Within MACE-MPA-0 (machine-learned potential), cubic TaHf in Pm-3m, cubic is found to have a cell volume per atom of 20.3 Å³ per atom.

Within PBE+D3(BJ), rhombohedral antimony(III) telluride (Sb2Te3) in R-3m, rhombohedral (under biaxial strain of +1% in the (0001) plane) is found to have a cell volume per atom of 31.8 Å³ per atom. In experiments on unstrained Sb2Te3 (R-3m), the volume is 31.97 Å³/atom (302 K, diffraction).

Within PBEsol, tetragonal GaIn3Te4 in I422, tetragonal (-1.6% [001] uniaxial strain) is found to have a cell volume per atom of 29.2 Å³ per atom.

double perovskite BiYBa2O6 in Fm-3m, cubic was studied in r2SCAN, where its cell volume per atom equals 16.0 Å³ per atom. Experimentally, BiYBa2O6 (Fm-3m) has a volume of 15.73 Å³/atom (diffraction).

Within PET-OMat-S (machine-learned potential), orthorhombic Mn2ScLiO4 in Pmmm, orthorhombic is found to have a cell volume per atom of 11.1 Å³ per atom.

Within PBE, L12 Pd3Ti is found to have a cell volume per atom of 15.1 Å³ per atom. In the lab, Pd3Ti (Pm-3m) shows a volume of 13.94 Å³/atom (diffraction).

Within PET-OMAD-S+D3(BJ) (machine-learned potential), trigonal Al4Se3S in P3m1, trigonal is found to have a cell volume per atom of 22.6 Å³ per atom.

ScZnAlO4 in R3m was studied in PBEsol, where its cell volume per atom equals 10.8 Å³ per atom.

monoclinic Ga6ZnSiN8 in Pm, monoclinic (under an applied pressure of 6 GPa) was studied in PET-OMat-S (machine-learned potential), where its cell volume per atom equals 11.1 Å³ per atom.

orthorhombic WGeSi in Cmmm, orthorhombic (under biaxial strain of -1.2% in the (001) plane) was studied in SevenNet-l3i5 (machine-learned potential), where its cell volume per atom equals 14.3 Å³ per atom.

orthorhombic MoW2S9 in Cmmm, orthorhombic was studied in PET-OMAD-S (machine-learned potential), where its cell volume per atom equals 27.0 Å³ per atom.

Within SevenNet-0 (machine-learned potential), tetragonal ZrHfBa2O6 in P4/mmm, tetragonal (-1% [110] uniaxial strain) is found to have a cell volume per atom of 15.0 Å³ per atom.